Calculated properties

Within DFT (r2SCAN), ordered In0.75Al0.25As (space group P3m1) is found to have an average volume per atom of 27 Å^3/atom. Within PET-OMat-S (machine-learned potential), NaLaVO4 (space group P4/nmm) (remark: not the ground state) is found to have an average volume per atom of 13 Å^3/atom. K2CaZrS4 (space group P2/m) was studied in vdW-DF2, where its average volume per atom equals 26 Å^3/atom. SrNiSi2 (space group R-3m) was studied in DFT (r2SCAN), where its computed VBM–CBM gap equals 0.0 eV. Within r²SCAN+D3(BJ), Au2Ga2SeS3 (space group Cm) is found to have a conduction-band effective mass of 0.79 m_0. Ge2SSeTe2 (space group P3m1) was studied in r²SCAN+D3(BJ), where its average volume per atom equals 25 Å^3/atom. Within hybrid DFT (HSE06), CdSnGe2P4 (space group I-4) (remark: doubtful: it includes the strain energy of another functional's geometry) is found to have an E_form of 0.1 eV atom⁻¹. MgHfIrAl (space group F-43m) (on the lattice of MgHfIrGa) was studied in DFT (r2SCAN), where its lowest optical phonon frequency at Γ (imaginary shown as negative) equals 115.5 1/cm. SrMoF6 (space group P312) was studied in rSCAN (remark: doubtful: it includes the strain energy of another functional's geometry), where its E_form equals -3.3 eV atom⁻¹. LiRuF6 (space group P312) (+2% biaxial strain in the (11-20) plane) was studied in BLYP, where its magnetization M equals 0.4 Bohr magnetons per atom. Within DFT (r2SCAN), PtRhCu2 (space group Cmmm) is found to have an average volume per atom of 13 Å^3/atom. Within hybrid DFT (HSE06), Sr2PtI (space group P21/m) is found to have an average volume per atom of 33 Å^3/atom. Within DFT (r2SCAN), ScAlTe3 (space group P2_1/m) is found to have an average volume per atom of 33 Å^3/atom. Ga5P3AsSb (space group R3m) was studied in DFT (PBEsol) (remark: without LO-TO splitting), where its highest-frequency Γ mode without LO–TO splitting equals 359 1/cm. ordered ZrIn0.5Al0.5 (space group P4/mmm) was studied in TASK, where its electronic density of states near the Fermi level (within about 0.2 eV) equals 0.574 states/eV per atom and its average Fermi velocity equals 4.626 10⁵ m/s. Within PET-OMat-S (machine-learned potential), L12 Pt3Ag (-1.6% uniaxial strain along [001]) is found to have an average volume per atom of 16 Å^3/atom. In experiments on unstrained Pt3Ag (Pm-3m), the volume is 14.83 Å³/atom (diffraction).